{"compound": "F2O2Pb2Pt", "space_group": "I4/mmm", "system": "constrained to the Ba2PtO2F2 lattice", "method": "DFT-r2SCAN", "average nearest-neighbor distance [Å]": 2.389, "average Pb-site bond length (8 nearest neighbors) [Å]": 2.728}
{"compound": "MnRuRhGe (manganese ruthenium rhodium germanide)", "space_group": "F-43m", "system": "-1% biaxial strain parallel to (001)", "method": "DFT-PBEsol", "ρ_calc [g/cm^3]": 10.48, "average nearest-neighbor distance [Å]": 2.575, "minimum first-shell coordination distance d_min of Ru [Å]": 2.575, "d_max from Ru to its first coordination shell [Å]": 2.575, "ε⊥ (normal to the (001) plane) [%]": 1.197}
{"compound": "BaHIO", "space_group": "P6_3mc", "method": "DFT-HSE06", "calculated band gap [eV]": 4.9}
{"compound": "SiO2", "space_group": "P21/c", "method": "DFT-r2SCAN", "remark": "doubtful", "orientationally averaged effective hole mass (harmonic average) [m_e]": 2.948}
{"compound": "PbTaNO2", "space_group": "Imma", "method": "SevenNet-0 (machine-learned potential)", "E_f [eV/atom]": -1.6}
{"compound": "Mn3NbZn8 intermetallic", "space_group": "P3m1", "system": "at p = 10 GPa", "method": "vdW-DF2", "remark": "doubtful: the result may owe much to the strain of another method's geometry", "maximum atom-resolved spin moment [Bohr magnetons]": 3.123}
{"compound": "C3H12GaN", "space_group": "R3m", "system": "at p = 8 GPa", "method": "HSE06+D3", "unit-cell edge length a [Å]": 8.228, "c-axis length [Å]": 5.902, "ρ_calc [g/cm^3]": 1.898, "average nearest-neighbor distance [Å]": 1.213, "minimum first-shell coordination distance d_min of H [Å]": 1.087, "d_max from H to its first coordination shell [Å]": 1.531, "experimental value": "C3H12GaN (R3m) at ambient pressure: a = 9.297, c = 6.665 Å (150 K, diffraction)"}
{"compound": "Y3PdAg2 intermetallic", "space_group": "P4/mmm", "method": "DFT-r2SCAN", "optical reflectivity at a wavelength of 589 nm [%]": 46.95, "n at 589 nm": 1.431, "optical extinction coefficient at a wavelength of 589 nm": 2.209, "n at 193 nm": 1.373, "optical extinction coefficient at a wavelength of 193 nm": 2.121}